First-principles data

Task: estimate the r2SCAN-L result for cubic chromium mononitride (remark: in its own antiferromagnetic order).
Answer: net spin moment 0.00 μB per atom

Q: What does HSEsol give for B20 cobalt monosilicide?
A: The effective isotropic shear modulus μ is 144 GPa, the isotropic modulus of elasticity E is 366 GPa, the aggregate Poisson's ratio is 0.275, the C11 is 457 GPa, the C12 is 178 GPa and the C13 is 178 GPa.
As measured, it has a C11 of 345.3 GPa (single crystal, 300 K) and a C12 of 131.3 GPa (single crystal, 300 K).

Q: What does optB86b-vdW give for rhodochrosite (manganese(II) carbonate) (No. 167) (remark: in its own antiferromagnetic order)?
A: The net spin moment is 0.00 μB per atom.

Q: What does revPBE+D3 give for AlB2-type lutetium diboride?
A: The formation enthalpy is -0.79 eV/atom.

Task: estimate the BLYP result for beta-digallium triselenide (No. 9).
Answer: volume per atom 28.4 Å³ per atom
In experiments on it, the volume is 24.56 Å³/atom (diffraction).

Q: What does vdW-DF3-opt2 give for alpha-BiBO (No. 5)?
A: The bulk modulus B_0 is 47 GPa.
In the lab, it shows a bulk modulus of 38 GPa (high-pressure powder XRD).

Q: What does GGA-PBE give for titanium dibromide (No. 164)?
A: The μ_spin(Ti) is 1.35 μB.

Task: estimate the revTPSS result for monoclinic chromium trichloride.
Answer: μ_spin(Cr) 2.66 μB
Experiment gives CrCl3 (vacancy-ordered CdCl2 type) an ordered moment of 3 μB (for Cr).

Task: estimate the LAK result for mercuric potassium cyanide (No. 227).
Answer: formation enthalpy 0.02 eV/atom
In experiments on it, the formation enthalpy is -32.2 kJ/mol, or -0.0303 eV/atom.

Task: estimate the BLYP result for BaGd2CuO5 (Pnma).
Answer: μ_spin(Gd) 6.81 μB and μ_spin(Cu) 0.53 μB

Q: What does r2SCANh give for orthorhombic iodine (No. 64) (remark: of the electrons alone, at long wavelengths)?
A: The refraction index is 2.68 and the optical birefringence is 1.83.
As measured, it has a refractive index of 3.34 (at 1800 nm).

Task: estimate the PBE0 result for chalcopyrite copper gallium selenide (on the r2SCAN structure).
Answer: calculated electronic band gap 1.96 eV
In experiments on it, the band gap is 1.68 eV (chalcopyrite, 300 K).

Task: estimate the optB88-vdW result for Co2Sc (No. 227).
Answer: formation enthalpy -0.40 eV/atom
Experimentally, Co2Sc (Fd-3m) has a formation enthalpy of -97.49 kJ/mol (powder, direct synthesis calorimetry).

Task: estimate the rVV10 result for cubic strontium fluoride.
Answer: formation enthalpy -4.12 eV/atom
In the lab, SrF2 (Fm-3m) shows a formation enthalpy of -1217 kJ/mol (fluorite).

Task: estimate the optB88-vdW result for half-Heusler hafnium nickel tin (No. 216).
Answer: calculated electronic band gap 0.39 eV
In experiments on it, the band gap is 0.49 eV (roughly, above 200 K, from the activation of conduction, on a single crystal).

Task: estimate the LAK result for xenotime terbium orthophosphate.
Answer: C33 373 GPa, C44 71.7 GPa and C66 17.0 GPa